Simulation summary

Au1 Ba1 Ca1 Ga1 (#160); GGA-PBEsol; density of states within about 0.2 eV of the Fermi level 0.662 states/eV per atom; shear modulus (Hill average) 11.47 GPa; Young's modulus (Hill average) 29.21 GPa; elastic constant C11 64.38 GPa; elastic constant C12 22.28 GPa; elastic constant C13 13.72 GPa
O9 Sc5 Y1 (#156); HSE06 hybrid DFT; calculated smallest direct gap 5.563 eV
Hf6TeSe3 (Amm2), on the lattice of Ti6TeSe3; rVV10; density of states within about 0.2 eV of the Fermi level 0.418 states/eV per atom
Cr2 Zn1 (#139), in the unit cell of Cr2Al; DFT-LDA; density of states within about 0.2 eV of the Fermi level 0.808 states/eV per atom; mean Fermi velocity 2.181 10⁵ m/s
tetragonal SrC2 (I4/mmm), -2.4% biaxial strain in the (110) plane; HSE06 hybrid DFT; lattice constant a 4.082 Å; lattice constant c 6.631 Å; density 3.358 g/cm³; mean distance to the nearest neighbour 1.729 Å; shortest distance from C to its first shell of neighbours 1.248 Å; longest distance from C to its first shell of neighbours 1.248 Å; vs observed: unstrained SrC2 (C11, CaC2 type, I4/mmm): a = 4.1, c = 6.68 Å; unstrained SrC2 (tetragonal, I4/mmm): density 3.2 g/cm³
Au1 Cu1 Ga2 O4 (#187), 8 GPa; HSE06 hybrid DFT; volume 11.0 Å³ per atom
NiWS4 (P2/c); HSE06 hybrid DFT; lowest optical phonon at the zone centre (negative if imaginary) -86.59 cm⁻¹
N6 Ti5 Zr1 (#164); GGA-PBEsol; formation energy -1.90 eV per atom
Al2 S1 Se2 (#8); SevenNet-0 (machine-learned potential) (remark: without LO-TO splitting); highest zone-center phonon 390 cm⁻¹
Fe1 Pd1 Pt2 (#123), uniaxially strained by +1.5% along [110], zero transverse strain; PET-OMat-S (machine-learned potential) (remark: without LO-TO splitting); highest zone-center phonon 199 cm⁻¹
B2 iron monosilicide, 6 GPa; MS2; calculated band gap 0.00 eV; vs observed: FeSi (B20 cubic chiral, P213) at ambient pressure: band gap 0.06 eV (single crystal, electrical resistivity)
Mg6 S1 Se2 Te3 (#6), ε_biax = -2.4% in the (100) plane; r2SCAN meta-GGA; lowest optical phonon at the zone centre (negative if imaginary) 38.16 cm⁻¹; mean electronic relative permittivity 4.654; long-wavelength refractive index (mean over directions) 2.157